Simulation summary

At the the filling of voids (a learned potential's choice of filling) level, Cs7Co7O16 [P-4] (element: Cs) shows a Cs atoms taken up per formula unit of 1.
At the DFT (r2SCAN) level, V2SiO4 [Fd-3m] shows a formation energy of -2.62 eV/atom.
According to r2SCANh, Li3Y2AsP2 [R3m] has a calculated least direct gap of 1.46 eV and a density of 3.82 g/cm³.
According to r2SCAN+rVV10, RbNi2AlO6 [P-31m] (ISPIN = 1) has a shear modulus of 36.1 GPa and a Young's modulus of 93.6 GPa.
According to r2SCAN+U+rVV10, NiCoO2(OH)2 [P1] has a calculated band gap of 0.22 eV.
At the r2SCAN+U level, MnSbO4 [I4_1md] shows a density of 6.08 g/cm³ and a states at Fermi level of 0.025 per eV per atom.
At the hybrid DFT (HSE06) level, Cs2LiScBr6 [P-3m1] shows a calculated band gap of 4.45 eV.
At the r2SCAN+rVV10 level, β-Ag2Te [P21/c] shows a volume of 22.5 Å³/atom. When it is measured, the volume is 22.61 Å³/atom (diffraction).
At the DFT (r2SCAN) level, Pt4Sn6Sb3Te3 [R3] shows a top edge of the filled d states of -2.87 eV.
According to r2SCAN+U, CaNi(SeO3)2 [P2_1/c] has a volume of 12.6 Å³/atom.
At the DFT (r2SCAN) level, CaZnFe2O6 [R3] shows a calculated least direct gap of 0.71 eV.
According to PBE+U, Pb2MnNbO6 [P1] has a largest atomic moment of 3.34 μB, a magnetisation of 0.00 T and a lead of parallel spins over the best other order of -4 meV per magnetic atom.
According to DFT (r2SCAN), Ca3HgTl [P42/mnm] has a net magnetic moment of 0.00 μB/atom.
According to DFT (r2SCAN), the (112) surface of ScPd2Si2 [I4/mmm] has a work function of 4.61 eV.
At the r2SCAN+rVV10 level, Bi [Pbcm] shows a volume of 33.4 Å³/atom. Experiment gives Bi (R-3m) a volume of 35.38 Å³/atom (diffraction).
At the DFT (PBE) level, LiFe3As2 [P4mm] shows a net magnetic moment of 0.00 μB/atom.
According to r2SCANh, distrontium titanate [P2_1/c] has a volume of 15.4 Å³/atom. Measurements on Sr2TiO4 (I4/mmm) find a volume of 13.58 Å³/atom (diffraction).
According to DFT (r2SCAN), ThCl2F2 [I41/amd] has a density of 5.15 g/cm³, an energy above competing phases of 11 meV/atom and a cohesive energy of 5.53 eV/atom.
At the DFT (r2SCAN) level, Hf(TeO3)F2 [P-1] shows an electronic permittivity by r2SCAN of 4.03.
At the DFT (r2SCAN) level, SrRu2Ge2 [P4/nmm] shows a formation energy of -0.40 eV/atom.
At the hybrid DFT (HSE06) level, tetralithium silicate [P4_2/nmc] shows a net magnetic moment of 0.00 μB/atom.
According to DFT (r2SCAN), Nb3Sn2 [R-3m] has a formation energy of -0.08 eV/atom.
At the the learned potential PET-OMATPES (at r2SCAN+U's structures) level, CaCo3O4 [Pmn2_1] shows a height above the mixture of other formulas by a learned potential of 48 meV per atom and a pressure by a learned potential at DFT's cell of -2.1 GPa.
At the GW (G0W0@r2SCAN) level, AlP3O9 [C2/c] (start: r²SCAN) shows a calculated band gap of 9.68 eV.